DFT results

r2SCAN meta-GGA run on monoclinic PtI2Br [No. 15], biaxial ε∥ = -2%, (001) plane finished: strain energy = 2.307 meV atom⁻¹, mean biaxial stress (tension positive) = -0.562 GPa
GFN1-xTB (tight binding) run on hexagonal WS2 [No. 187], at 4.5 GPa finished: me* = 0.76 m_e
PET-MAD-S 1.6 (machine-learned potential) run on rhombohedral B2Al3NP4 [No. 160] finished: E_form = -0.48 eV atom⁻¹
PET-OMat-S (machine-learned potential) run on orthorhombic Ga2AlAs3 [No. 21] finished: softest optical mode frequency at q = 0 (negative if unstable) = 72.14 cm^-1
DFT (PBEsol) run on tetragonal MnPt7 [No. 139], uniaxial strain ε = +0.5% along [110] finished: net spin moment = 0.55 Bohr magnetons per atom
HSE06+D3 run on triclinic C6H16B2Cl4N2 [No. 2], biaxial ε∥ = +1.5%, (001) plane finished: length of lattice vector a = 6.507 Å, b = 7.044 Å, lattice constant c = 7.773 Å, mass density = 1.522 g/cc, mean NN distance = 1.247 Å, minimum distance from C to its nearest neighbors = 1.084 Å
HISS+SOC run on MgPbZn2Se2S2 [Cm] finished: calculated lowest direct band-gap energy E_dir = 2.881 eV, direction-averaged hole mass mh (harmonic mean) = 0.743 m_e
DFT-LDA run on Mg4Zn3O7 [R-3m], -3% biaxial strain in the (0001) plane finished: direction-averaged hole mass mh (harmonic mean) = 1.126 m_e
PBEsol+SOC run on hexagonal MnWC2 [No. 194] finished: average DOS within approximately ±0.2 eV of the Fermi level = 0.500 states/eV per atom
MACE-MPA-0 (machine-learned potential) run on tetragonal Nb3In [No. 123] finished: C44 = 65.73 GPa, Voigt-Reuss-Hill Poisson ratio ν_VRH = 0.320, isotropic aggregate VP = 4.942 km s⁻¹, vt (polycrystal) = 2.545 km s⁻¹, ΘD (elastic) = 317.3 K
HSE06 hybrid DFT run on rhombohedral Ni2CoGaO6 [No. 146], (0001) biaxial strain, ε∥ = +3%, ε⊥ = 0 finished: calculated electronic band gap = 1.79 eV
SOGGA run on trigonal Ni5Cu7 [No. 156] finished: net spin moment = 0.01 Bohr magnetons per atom
HSE06 hybrid DFT run on trigonal PbCdZn2Se4 [No. 156] finished: length of lattice vector a = 4.177 Å, lattice constant c = 14.87 Å, mass density = 5.663 g/cc, mean NN distance = 2.592 Å
HSE06 hybrid DFT run on triclinic PtCu4Ni2 [No. 2] finished: average DOS within approximately ±0.2 eV of the Fermi level = 0.371 states/eV per atom
SCAN run on Li2Ta2SeTe3 [P3m1] finished: cell volume per atom = 21.1 A^3/atom
vdW-DF-cx run on TaPtSi [Cmcm] finished: cell volume per atom = 15.3 A^3/atom
WC run on monoclinic MoP2 [No. 12] (remark: doubtful: it includes the strain energy of another functional's geometry) finished: energy per atom referenced to the Cmc21 structure = 21.40 meV atom⁻¹
r²SCAN-L run on fcc Rh, uniaxial strain ε = +1% along [110] finished: calculated electronic band gap = 0.00 eV; vs observed: unstrained Rh (Fm-3m): band gap = 0 eV (a metal, no gap)
HSE06 hybrid DFT run on trigonal GeSi2 [No. 164], biaxial ε∥ = -1.2%, (0001) plane finished: length of lattice vector a = 3.834 Å, lattice constant c = 19.31 Å, mass density = 3.481 g/cc, mean NN distance = 2.361 Å, minimum distance from Ge to its nearest neighbors = 2.366 Å, longest Ge bond length in the first coordination shell = 2.455 Å
BEEF-vdW run on orthorhombic YbRuO3 [No. 62] (remark: 4f moments left out) finished: net spin moment = 0.20 Bohr magnetons per atom
r2SCAN meta-GGA run on Sn2SeTe [P4/mmm], on the lattice of Ge2SeTe (remark: without LO-TO splitting) finished: highest optical phonon frequency at Γ = 161 cm^-1
HSE06 hybrid DFT run on hexagonal Mn2B3 [No. 194] (remark: without LO-TO splitting) finished: highest optical phonon frequency at Γ = 854 cm^-1
mBJ run on monoclinic KYSiSe2S2 [No. 4] (remark: doubtful) finished: me* = 1.60 m_e
TASK run on HP1-SiS2, sheared by +1.2% between the [010] and [100] axes finished: me* = 0.75 m_e